Calculated properties

Q: What does SevenNet-0 (machine-learned potential) give for LuAuSn (space group F-43m)?
A: The volume is 24.6 Å³/atom.
Experimentally, LuAuSn (F-43m) has a volume of 23.58 Å³/atom (diffraction).

Q: What does PET-OMat-S (machine-learned potential) give for famatinite Ga0.75Al0.25As?
A: The volume is 23.8 Å³/atom.